formula & symmetry & case & functional & result & observed \\
\hline
MnCoPtGa(110) surface & F-43m & 4.2 Å film & DFT-HSE06 & work function 4.40 eV & - \\
YNi4Cd & F-43m & - & DFT-r2SCAN & lattice constant a 6.974 angstrom; crystal density 8.540 g/cm^3; mean NN distance 2.593 angstrom; mean separation ⟨d⟩ between yttrium and its 16 closest neighbors 2.925 angstrom & a = 7.031 Å (single crystal, 295 K, powder XRD with Si standard) \\